| Crystal | Space group | System | Method | Result | experiment |
|---|---|---|---|---|---|
| CuC6N5H4 | P-1 | - | r2SCAN+rVV10 | bulk modulus 24 GPa | - |
| YGeO | P4/nmm | - | r2SCAN | elongation of the equilibrium shape 1.12; flatness of the equilibrium shape 1; share of the equilibrium shape on its main form of face 92 %; mean surface energy of the equilibrium shape 0.78 J/m²; formation energy of a 5 nm particle -2.203 eV per atom; sphericity of the equilibrium shape 0.87 | - |
| ordered TiGe0.25Si1.75 (010) | P-1 | - | r2SCAN | surface energy 1.61 J/m2 | - |
| Pb2HfF8 (20-1) | C2/m | - | r2SCAN | surface energy 0.24 J/m2 | - |
| Ir2Pd (013) | Immm | - | r2SCAN | work function 5.51 eV | - |
| AuBi2 | C2/c | - | r2SCAN | density 11.15 g/cm³; energy above competing phases 45 meV/atom; cohesive energy 2.63 eV/atom; states at Fermi level 0.32 per eV per atom | - |
| Lu3SbO7 | Cmcm | - | r2SCAN | volume 12.7 Å³/atom | - |
| Y2MoO6 | C2/c | P_i | the study of a defect (r2SCAN, against HSE06's band edges, with one trapped carrier's self-interaction removed) | defect's formation energy in mid-gap, under the growth that favours it 0.96 eV; interstitial's formation energy in mid-gap, from its element -2.19 eV | - |
| SrPb3S4 | P4/mmm | - | r2SCAN+rVV10 | calculated band gap 0.96 eV | - |
| RuO4 (ruthenium(VIII) oxide) | C2/c | - | r2SCAN+rVV10 | volume 14.4 Å³/atom | - |
| Ti3VMo (11-2) | C2/m | - | r2SCAN | surface energy 2.23 J/m2 | - |
| KAg3Ga20S32 | I-42m | - | HSE06 | magnetic moment 0.00 μB/atom | - |
| HfTi2C2 (0001) | R-3m | - | PBEsol | surface energy 1.74 J/m2 | - |
| pyrochlore neodymium iridate | - | - | r2SCAN | formation energy -2.21 eV/atom | - |
| ordered Mg0.5Zn0.5O | P3m1 | - | HSE06 | volume 11.9 Å³/atom | - |
| NaFeAs2O7 | P2_1/c | - | HSE06 | largest atomic moment 4.07 μB; magnetisation 0.00 T; lead of parallel spins over the best other order -14 meV per magnetic atom | - |
| LuAg2 | I4/mmm | - | derived from r2SCAN, and from the RPA on the lowest face (on RPBE's orbitals, with r2SCAN's relaxation) | ratio of shear modulus times atomic spacing to surface energy by the RPA 8.1 | - |
| InSb3Se6 (10-2) | P2_1/m | - | the study of adsorption in HSE06+D4 (starting from r2SCAN+rVV10's structures) | adsorption energy of CO by HSE06+D4 -0.15 eV | - |
| Sc3GeTe2 | Fddd | - | r2SCAN+rVV10 | density 5.39 g/cm³; energy above competing phases -12 meV/atom; cohesive energy 4.90 eV/atom; states at Fermi level 0.42 per eV per atom | - |
| In6Se7 | P2_1/m | - | r2SCAN | magnetic moment 0.00 μB/atom | - |
| Gd2MgCo2 | Cmmm | - | r2SCAN | formation energy -0.09 eV/atom | - |
| Mg3BiSb | P3m1 | - | HSE06 | volume 26.9 Å³/atom | - |
| Sm2Pt9Al3 | C2/c | - | r2SCAN | shear modulus 55 GPa; Young's modulus 150 GPa | - |
| Sc3In5 | Cmmm | - | r2SCAN | formation energy -0.47 eV/atom | - |
| Au2Al (110) | Pnma | - | r2SCAN | work function 4.75 eV | - |
| Cu3Te2 | P4mm | - | r2SCAN | bulk modulus 65 GPa | - |
| Ba(N3)2 (barium diazide) | P2_1/m | - | r2SCAN+rVV10 | volume 15.9 Å³/atom | - |
| Sr3LaMg8(PO4)8 | P3 | - | PBE0 | calculated band gap 1.56 eV | - |
| monoclinic copper germanium sulphide | Cc | - | an optimally tuned hybrid with spin-orbit coupling | calculated band gap 1.16 eV | band gap 1.59 eV (exciton photoluminescence) |
| LiBa2Sr | P4mm | - | r2SCAN | volume 53.0 Å³/atom | - |
| MnV2O5 | Cmcm | - | r2SCAN+U | bulk modulus 166 GPa | - |
| AgCdInS3 | Cc | - | HSE06+D3 | volume 24.1 Å³/atom | - |